Calculated properties

Ba<sub>2</sub>AuAs (Fm-3m) / r²SCAN / cell parameter a: 7.979 Å / ρ: 7.147 g/cm^3 / average nearest-neighbor distance: 3.455 Å / shortest interatomic distance involving Au: 3.455 Å
Ca<sub>2</sub>Co<sub>3</sub>Au (R-3m) / r²SCAN / cell parameter a: 5.053 Å / unit-cell parameter c: 13.93 Å / ρ: 7.339 g/cm^3 / average nearest-neighbor distance: 2.717 Å / minimum distance from Co to its nearest neighbors: 2.527 Å / longest Co bond length in the first coordination shell: 3.319 Å
ScInN<sub>2</sub> (R-3m), biaxially strained by +1.5% in the (0001) plane / GGA-PBEsol / cell parameter a: 3.284 Å / unit-cell parameter c: 31.15 Å / ρ: 6.433 g/cm^3 / average nearest-neighbor distance: 2.283 Å / minimum distance from Sc to its nearest neighbors: 2.250 Å / longest Sc bond length in the first coordination shell: 2.284 Å
Zr3SSeTe4 (P3m1) / r2SCAN+rVV10 / cell parameter a: 3.898 Å / unit-cell parameter c: 19.66 Å / ρ: 5.746 g/cm^3 / average nearest-neighbor distance: 2.782 Å / minimum distance from S to its nearest neighbors: 2.576 Å / longest S bond length in the first coordination shell: 2.576 Å
Li<sub>2</sub>ClBr (P-4m2), at 1 GPa / r²SCAN / cell parameter a: 3.962 Å / unit-cell parameter c: 5.546 Å / ρ: 2.465 g/cm^3 / average nearest-neighbor distance: 2.389 Å / minimum distance from Br to its nearest neighbors: 2.481 Å / longest Br bond length in the first coordination shell: 2.481 Å
Ca4Au4AsP3 (Imm2) / r²SCAN / cell parameter a: 4.299 Å / b lattice parameter: 15.88 Å / unit-cell parameter c: 7.451 Å / ρ: 7.286 g/cm^3 / average nearest-neighbor distance: 2.689 Å
SrMgPtGe2 (I-4m2) / r²SCAN / cell parameter a: 4.290 Å / unit-cell parameter c: 11.13 Å / ρ: 7.332 g/cm^3 / average nearest-neighbor distance: 2.725 Å / minimum distance from Pt to its nearest neighbors: 2.624 Å / longest Pt bond length in the first coordination shell: 2.624 Å
LiSc<sub>2</sub>NbO<sub>6</sub> (R3) / r²SCAN / cell parameter a: 5.279 Å / unit-cell parameter c: 14.34 Å / ρ: 4.113 g/cm^3 / average nearest-neighbor distance: 1.990 Å
KGaSe2 (C2/c), +0.8% biaxial strain in the (001) plane / r²SCAN / cell parameter a: 8.507 Å / b lattice parameter: 10.80 Å / unit-cell parameter c: 6.294 Å / ρ: 3.606 g/cm^3 / average nearest-neighbor distance: 2.649 Å / minimum distance from K to its nearest neighbors: 3.322 Å
Mg<sub>2</sub>Rh<sub>3</sub>In (Cmmm) / r²SCAN / cell parameter a: 4.417 Å / b lattice parameter: 13.25 Å / unit-cell parameter c: 3.145 Å / ρ: 8.521 g/cm^3 / average nearest-neighbor distance: 2.692 Å / minimum distance from Rh to its nearest neighbors: 2.682 Å
alpha-Al<sub>4</sub>SiC<sub>4</sub>, +2% strain applied along the [1-100] axis / HSE / cell parameter a: 3.315 Å / unit-cell parameter c: 21.63 Å / ρ: 3.009 g/cm^3 / average nearest-neighbor distance: 1.936 Å / minimum distance from Al to its nearest neighbors: 1.907 Å / longest Al bond length in the first coordination shell: 2.190 Å; vs observed: unstrained Al4SiC4 (hexagonal, P63mc): density 3.03 g/cm³; unstrained Al4SiC4 (hexagonal, P63mc): a = 3.281, c = 21.67 Å (XRD)
Y<sub>2</sub>Ir<sub>2</sub>Cu (Immm), -1.5% strain applied along the [010] axis / r²SCAN / cell parameter a: 4.226 Å / b lattice parameter: 5.590 Å / unit-cell parameter c: 8.225 Å / ρ: 10.70 g/cm^3 / average nearest-neighbor distance: 2.691 Å / minimum distance from Y to its nearest neighbors: 2.856 Å
1T-manganese diselenide, biaxially strained by +0.75% in the (0001) plane / r2SCAN+rVV10 / cell parameter a: 3.599 Å / unit-cell parameter c: 5.611 Å / ρ: 5.616 g/cm^3 / average nearest-neighbor distance: 2.492 Å / minimum distance from Se to its nearest neighbors: 2.492 Å / longest Se bond length in the first coordination shell: 2.492 Å
MgYAlGe<sub>2</sub> (P3m1) / r²SCAN / cell parameter a: 4.264 Å / unit-cell parameter c: 6.910 Å / ρ: 4.356 g/cm^3 / average nearest-neighbor distance: 2.677 Å
Sn2TaSe4Te2 (C2/m) / GGA-PBEsol / cell parameter a: 13.96 Å / b lattice parameter: 3.704 Å / unit-cell parameter c: 9.499 Å / ρ: 6.841 g/cm^3 / average nearest-neighbor distance: 2.671 Å / lattice angle β of the conventional cell: 102.0 °
In2AlAsSb2 (P3m1), -1% biaxial strain in the (0001) plane / r²SCAN / cell parameter a: 4.393 Å / unit-cell parameter c: 21.90 Å / ρ: 5.217 g/cm^3 / average nearest-neighbor distance: 2.659 Å / minimum distance from In to its nearest neighbors: 2.647 Å / longest In bond length in the first coordination shell: 2.833 Å
Mg<sub>3</sub>HgS<sub>4</sub> (Cmmm) / r²SCAN / cell parameter a: 7.503 Å / b lattice parameter: 10.59 Å / unit-cell parameter c: 3.749 Å / ρ: 4.479 g/cm^3 / average nearest-neighbor distance: 2.616 Å
Ti<sub>2</sub>WNi (Fm-3m) / r²SCAN / cell parameter a: 6.146 Å / ρ: 9.678 g/cm^3 / average nearest-neighbor distance: 2.661 Å / minimum distance from Ti to its nearest neighbors: 2.661 Å / longest Ti bond length in the first coordination shell: 2.661 Å
half-Heusler ZrPdSn / GGA-PBEsol / cell parameter a: 6.310 Å / ρ: 8.365 g/cm^3 / average nearest-neighbor distance: 2.732 Å; vs observed: a = 6.321 Å (diffraction), density 8.32 g/cm³ (AgAsMg type, powder, X-ray density)
TiNbNi<sub>2</sub>Zn<sub>2</sub> (P-3m1) / r²SCAN / cell parameter a: 4.254 Å / unit-cell parameter c: 5.114 Å / ρ: 8.058 g/cm^3 / average nearest-neighbor distance: 2.490 Å
gamma-silicon nitride / r²SCAN / cell parameter a: 7.730 Å / ρ: 4.034 g/cm^3 / average nearest-neighbor distance: 1.803 Å; vs observed: a = 7.735 Å (cubic spinel (c-Si3N4), 300 K, synchrotron x-ray powder diffraction), density 4 g/cm³ (cubic spinel, X-ray density, X-ray diffraction)
Ca<sub>6</sub>MgCd<sub>3</sub>Ga<sub>2</sub> (I4mm) / r²SCAN / cell parameter a: 5.319 Å / unit-cell parameter c: 22.91 Å / ρ: 3.799 g/cm^3 / average nearest-neighbor distance: 3.234 Å / mean bond length at the Ga site for 8-fold coordination: 3.181 Å
Ga<sub>3</sub>AlSb<sub>4</sub> (Pm) / r²SCAN / cell parameter a: 7.140 Å / b lattice parameter: 4.334 Å / unit-cell parameter c: 7.494 Å / ρ: 5.178 g/cm^3 / average nearest-neighbor distance: 2.655 Å / lattice angle β of the conventional cell: 90.01 °
VCuAl (P4/nmm) / r²SCAN / cell parameter a: 3.065 Å / unit-cell parameter c: 8.443 Å / ρ: 5.922 g/cm^3 / average nearest-neighbor distance: 2.506 Å / mean bond length at the V site for 14-fold coordination: 2.757 Å